BiF6NaRb (space group P-31c, trigonal); r2SCAN; mean Bader basin volume V_Bader of Rb 28.0 Å³; mean Bader basin volume V_Bader of Na 8.3 Å³; mean Bader basin volume V_Bader of Bi 15.0 Å³; mean Bader basin volume V_Bader of F 18.8 Å³
BiHgN (space group C2/m, monoclinic); r2SCAN+rVV10; enthalpy of formation 0.14 eV/atom
Ba3Ga4Zn (space group Pmmn, orthorhombic); r2SCAN; mean Bader basin volume V_Bader of Ba 31.3 Å³; mean Bader basin volume V_Bader of Zn 21.1 Å³; mean Bader basin volume V_Bader of Ga 31.1 Å³
HgSiTe3 (space group C2/m); r2SCAN+rVV10; first-neighbor distance r(Si–Te) 2.52 Å; first-neighbor distance r(Hg–Te) 2.86 Å
AlNbZr2 (space group P4/mmm, tetragonal); r2SCAN; bare conduction-electron plasma energy Ep 4.60 eV; smallest principal Drude plasma energy ħω_p 2.94 eV; lowest volume plasmon energy Ep 17.20 eV; solar-weighted absorptance of an optically thick sample 41 %; daylight transmission at 10 nm thickness 20 %; width of the photon-energy range with hyperbolic dispersion 0.00 eV
HfSb2Ti3 (space group Pmc2_1, orthorhombic); r2SCAN; density of states at the Fermi energy including spin-orbit interaction 0.68 per eV per atom
CaGe2LaPd (space group C2/m, monoclinic); r2SCAN; cell volume per atom 23.7 A^3/atom
F6GdY (space group P-6, hexagonal); r2SCAN; Gd-site Vzz -4.84 ×10²¹ V/m²; η of the EFG at Gd 0.00; abs(CQ) for Gd 149 MHz; frequency of the uppermost Gd NQR line 74.3 MHz; Y-site Vzz -2.16 ×10²¹ V/m²; η of the EFG at Y 0.00
InK4O12Pu3 (space group P-1, triclinic); r2SCAN+U; hull distance 51 meV/atom; ρ_calc 6.59 g/cm^3
AsN2U2 (space group P-3m1, trigonal); r2SCAN; ħω_p 1.24 eV; Fermi-surface rms average of vF 1.63 ×10⁵ m/s; λ × ρ0 55.1 ×10⁻¹⁶ Ω m²; smallest principal plasma frequency 1.23 eV; plasma frequency along the direction where it is highest 1.25 eV; resistivity × MFP along the best axis 53.7 ×10⁻¹⁶ Ω m²
double perovskite DyO6RuSr2; r2SCAN; average ruthenium spin moment with its induced spin polarisation included 2.91 Bohr magnetons
CaIn15Mg4 (space group P4/mmm, tetragonal); r2SCAN; ħω_p 6.87 eV; Fermi-surface rms average of vF 10.7 ×10⁵ m/s; λ × ρ0 11.8 ×10⁻¹⁶ Ω m²; smallest principal plasma frequency 6.19 eV; plasma frequency along the direction where it is highest 7.19 eV; resistivity × MFP along the best axis 10.8 ×10⁻¹⁶ Ω m²
Ba3Lu2O6 (space group I4/mmm, tetragonal); r2SCAN; energy separation between the two highest valence bands 0.00 eV
Co2CrNi (space group R-3m, rhombohedral); r2SCAN; mean Bader basin volume V_Bader of Cr 9.9 Å³; mean Bader basin volume V_Bader of Co 11.4 Å³; mean Bader basin volume V_Bader of Ni 11.7 Å³
AuIn3La2 (space group Pmm2, orthorhombic); r2SCAN; calculated band gap with SOC 0.00 eV
Ba12Ga3O4 (space group Im-3); r2SCAN+rVV10; Ba-site Vzz -14.8 ×10²¹ V/m²; η of the EFG at Ba 0.51; abs(CQ) for Ba 84.7 MHz; frequency of the uppermost Ba NQR line 44.2 MHz; Ga-site Vzz -2.18 ×10²¹ V/m²; η of the EFG at Ga 0.44
Sr2Pt2Al (space group C2/c); r2SCAN; C46 2.9 GPa
AgPdSe4Sn (space group Imma, orthorhombic); HSE06; calculated band gap with SOC 0.00 eV
Cs4SnO4 (space group P21/c); r2SCAN+rVV10; cell volume per atom 25.2 A^3/atom; vs experiment: volume 25.88 Å³/atom (diffraction)
CsHgZnCl5 (space group C2/c); r2SCAN+rVV10; Cs-site Vzz 4.86 ×10²¹ V/m²; η of the EFG at Cs 0.21; abs(CQ) for Cs 0.403 MHz; frequency of the uppermost Cs NQR line 0.086 MHz; Zn-site Vzz -1.18 ×10²¹ V/m²; η of the EFG at Zn 0.62
LaMg4Pd2 (space group Cmmm, orthorhombic); r2SCAN; λ at the reflectance dip 400 nm; reflectivity at the dip 51 %
BiSnY2 (space group Cmcm, orthorhombic); r2SCAN+rVV10; C44 17.3 GPa; C55 72.9 GPa; C66 28.2 GPa
LiLaTl2 (space group Fm-3m); r2SCAN; mean Bader charge on lithium atoms 0.87 e; mean Bader charge on lanthanum atoms 1.32 e; mean Bader charge on thallium atoms -1.10 e
Ni7Si3 (space group C2/m); r2SCAN; perceptual lightness L* 79; redness (a*) 1; b* value 6; C* value in CIELAB color space 6